First-principles data

* monoclinic CaP₂O₆ in C2/m: DFT-LDA calculated E_g^dir 5.293 eV
* In3AlP2As2 in P3m1: TASK calculated E_g^dir 1.555 eV
* Cs2KZrOF5 in I4mm: GW (G₀W₀@HSE06) calculated E_g^dir 8.047 eV
* rhombohedral PbSn₄Se₅ in R3̄m: BLYP (remark: doubtful: the gap is so narrow that the bands may be crossed or inverted) calculated E_g^dir 0.087 eV
* orthorhombic LaBiAl₂O₆ in Imm2: HSE06 hybrid DFT calculated E_g^dir 5.014 eV
* rhombohedral ordered PbS₀.₂₅Se₀.₂₅Te₀.₅ in R3̄m: HSE06 hybrid DFT calculated E_g^dir 1.039 eV
* rhombohedral K₄CdP₂ in R3̄m: evGW0@r2SCAN calculated E_g^dir 2.210 eV
* tetragonal Li₂NaTaS₄ in P4̄2m, +1.5% equibiaxial strain in (001): evGW@r2SCAN calculated E_g^dir 6.700 eV
* tetragonal HfSiO₄ in I4₁/amd, +1.5% [001] uniaxial strain: r2SCAN+rVV10 calculated E_g^dir 6.417 eV
* ferroelectric LiNbO₃, at p = 6 GPa: BLYP calculated E_g^dir 3.641 eV; vs observed: LiNbO3 (R3c) at ambient pressure: smallest direct gap = 3.9 eV (single crystal, 298 K, direct transition)
* monoclinic ScNbO₄ in C2/m: evGW0@r2SCAN calculated E_g^dir 5.949 eV; vs observed: ScNbO4 (monoclinic wolframite-type, P2/c): band gap = 4.8 eV (powder, UV-vis diffuse reflectance)
* trigonal Li₂BaSe₂ in P3̄m1, constrained to the Li₂SrSe₂ lattice: DD-PBE0 calculated E_g^dir 4.021 eV